Q: What does PBE0 give for NbAs2 [C2/m] (+2.4% biaxial strain in the (001) plane, other dimensions held) (remark: doubtful)?
A: The computed band-gap energy is 0.50 eV.
Experiment gives unstrained NbAs2 (C2/m) a band gap of 0 eV (a metal, no gap).

Task: estimate the LDA result for Sn4GeS4Se6 [P3m1].
Answer: computed band-gap energy 0.00 eV